Computed values

rubidium vanadium cobalt hydride (RbVCoH6) in #12 was studied in r2SCAN meta-GGA (remark: the magnetic order is undecided), where its largest site-resolved magnetic moment equals 1.71 μ_B, its spontaneous magnetization equals 0.02 T, its magnitude of the spin polarization at the Fermi level equals 46 % and its magnetic energy difference ΔE = E_other − EFM (lowest-energy other order) equals -1 meV per magnetic atom.

cesium iron titanium oxide (Cs2FeTiO4) in #36 was studied in r2SCAN+U, where its largest site-resolved magnetic moment equals 3.25 μ_B, its spontaneous magnetization equals 0.00 T and its magnetic energy difference ΔE = E_other − EFM (lowest-energy other order) equals -1 meV per magnetic atom.

MnThV2O8 in I-4m2 was studied in r2SCAN+U, where its largest site-resolved magnetic moment equals 4.41 μ_B, its spontaneous magnetization equals 0.00 T and its magnetic energy difference ΔE = E_other − EFM (lowest-energy other order) equals -1 meV per magnetic atom.

Mn2GaC MAX phase in P63/mmc was studied in GGA-PBE, where its largest site-resolved magnetic moment equals 1.74 μ_B, its spontaneous magnetization equals 0.95 T, its magnitude of the spin polarization at the Fermi level equals 14 % and its magnetic energy difference ΔE = E_other − EFM (lowest-energy other order) equals 0.0 meV per magnetic atom. Experimentally, Mn2GaC (P63/mmc) has an ordered moment of 1.51 μB (film, 150 nm, for Mn, 300 K, neutron diffraction).

Within GGA-PBE, elpasolite VKCs2F6 is found to have a largest site-resolved magnetic moment of 1.52 μ_B, a spontaneous magnetization of 0.12 T and a magnetic energy difference ΔE = E_other − EFM (lowest-energy other order) of 0.0 meV per magnetic atom.

Within r2SCAN+U, magnesium iron molybdenum oxide (MgFe4MoO8) in #12 is found to have a largest site-resolved magnetic moment of 3.73 μ_B, a spontaneous magnetization of 0.00 T and a magnetic energy difference ΔE = E_other − EFM (lowest-energy other order) of -164 meV per magnetic atom.

TcMnAl2 intermetallic in #225 was studied in r2SCAN meta-GGA, where its largest site-resolved magnetic moment equals 3.35 μ_B, its spontaneous magnetization equals 0.00 T, its magnitude of the spin polarization at the Fermi level equals 0.0 % and its magnetic energy difference ΔE = E_other − EFM (lowest-energy other order) equals -41 meV per magnetic atom.

copper vanadium iodide (CuVI3) in #167 was studied in GGA-PBE, where its largest site-resolved magnetic moment equals 2.62 μ_B, its spontaneous magnetization equals 0.23 T and its magnetic energy difference ΔE = E_other − EFM (lowest-energy other order) equals 0.0 meV per magnetic atom.